Calculated properties

formula; symmetry; case; theory; remark; result; expt.
NiSc3O6; P-1; -; r²SCAN; -; V/N 11.2 Å^3/atom; -
AlZr2Ti2TaN6; C2/m, #12; -; r²SCAN; -; incompressibility 280 GPa; -
V2TeO7; P213; (100) surface; r²SCAN; -; ionisation energy 7.70 eV; -
ordered AlSb0.5As0.5; P-4m2, #115; -; r²SCAN+rVV10; -; "donor level depth E_C − E_D (hydrogenic model) 44.7 meV; effective donor Bohr radius a_D 14.2 Å; static dielectric constant for point-charge screening 11.0"; -
NiNbF8; P-1; -; r²SCAN+rVV10; -; incompressibility 27 GPa; -
Sc12V8C19; R-3m; interstitial H; LDA; -; "E_bind (single H interstitial) 1.52 eV; V(host + one H atom) − V(host) -0.9 Å^3; total magnetic moment of the cell with one extra H atom relative to the pristine cell 0.00 μ_B"; -
Cr3O5; Cmcm, #63; (100) surface; r²SCAN; -; γ_surf 1.15 J/m2; -
TlCoRhO4; P21/m, #11; -; r²SCAN; the magnetic order is undecided; "maximum local magnetic moment 0.36 μ_B; spontaneous magnetization 0.00 T; magnitude of the spin polarization at the Fermi level 0.00 %; energy advantage of parallel spin alignment over the best alternative arrangement -2 meV per magnetic atom"; -
PaPt5Si; P4/mmm, #123; -; r²SCAN; -; "elastic shear modulus 38 GPa; Young's modulus 107 GPa"; -
VNi3; Cmcm, #63; -; r²SCAN; -; V/N 10.9 Å^3/atom; VNi3 (I4/mmm): volume 11.14 Å³/atom (diffraction)
Li4NiSn4O12; I212121, #24; -; HSE06; -; computed E_g 2.96 eV; -
AgCuSn5Te7; P1, #1; (12-1) surface; r²SCAN; -; γ_surf 0.19 J/m2; -
Mg9Ge2S8; R3m, #160; -; r²SCAN; -; incompressibility 59 GPa; -
Mg6Sn10IrSbO30; Cm; -; HSE06; -; V/N 12.8 Å^3/atom; -
Bi2MgO4; P42/mbc, #135; -; a calculation of effective masses (r²SCAN on HSE06's structure, without spin-orbit coupling); -; energy separation between the highest and second-highest valence bands at the VBM k-point 0.00 eV; -
Cu17AlP9; I-4m2, #119; (100) surface; r²SCAN; -; work function φ 4.86 eV; -
Cs3Ag2H4Br4F5; P-42m, #111; -; r²SCAN+rVV10; -; "density 4.19 g/cm^3; decomposition energy (negative if stable) 11 meV per atom; crystal binding energy relative to isolated atoms 3.25 eV atom⁻¹"; -
CsSnSe2S; P-1, #2; -; r²SCAN+rVV10; -; ΔE_f -0.85 eV atom⁻¹; -
Ba4Sn2RuO10; I4/mmm; (001) surface; r²SCAN; on (001), O next to Ba, H to Ba and O; "energy barrier for H2O dissociation from the molecularly adsorbed state (r²SCAN) 0.09 eV; H2O dissociation TS energy (r2SCAN) -0.72 eV"; -
SnTaN2; P63/mmc, #194; -; r²SCAN; -; incompressibility 174 GPa; -
Ta5Tl2Te2; I4/mmm, #139; -; GGA-PBEsol; -; "density 13.03 g/cm^3; electronic density of states at the Fermi level N(E_F) 0.74 per eV per atom"; -
MgZn2Cl6; P-31m; -; r²SCAN+rVV10; -; incompressibility 26 GPa; -
RhSnF7; Pnna; -; r²SCAN; -; incompressibility 50 GPa; -
ZnGa2SnN4; Pc, #7; -; r²SCAN+rVV10; -; "elastic shear modulus 90 GPa; Young's modulus 230 GPa"; -
NbIr3PdAl; C2/m, #12; -; r²SCAN; -; magnetization M 0.00 μB/atom; -
YIn30MoSe40S8; P1, #1; -; r²SCAN+rVV10; -; "density 5.83 g/cm^3; decomposition energy (negative if stable) 86 meV per atom; crystal binding energy relative to isolated atoms 3.44 eV atom⁻¹"; -
NaLaNi4In4; P2/m, #10; (100) surface, spin-unpolarized; GGA-PBEsol; -; γ_surf 0.57 J/m2; -
VMoC; Pnma; -; r²SCAN; -; incompressibility 265 GPa; -
AlCrTi2Ta2O12; Cmmm, #65; -; HSE06; -; "density 6.43 g/cm^3; decomposition energy (negative if stable) 25 meV per atom"; -
Hf8InSi8Sb4Te4; Cmmm, #65; -; r²SCAN+rVV10; -; "elastic shear modulus 43 GPa; Young's modulus 105 GPa"; -
Hf3TaMo4C8; P63/mmc, #194; -; r²SCAN; -; computed E_g 0.00 eV; -
Sr2Ca4Mn5TiO18; P-3, #147; -; r²SCAN+U; -; V/N 10.7 Å^3/atom; -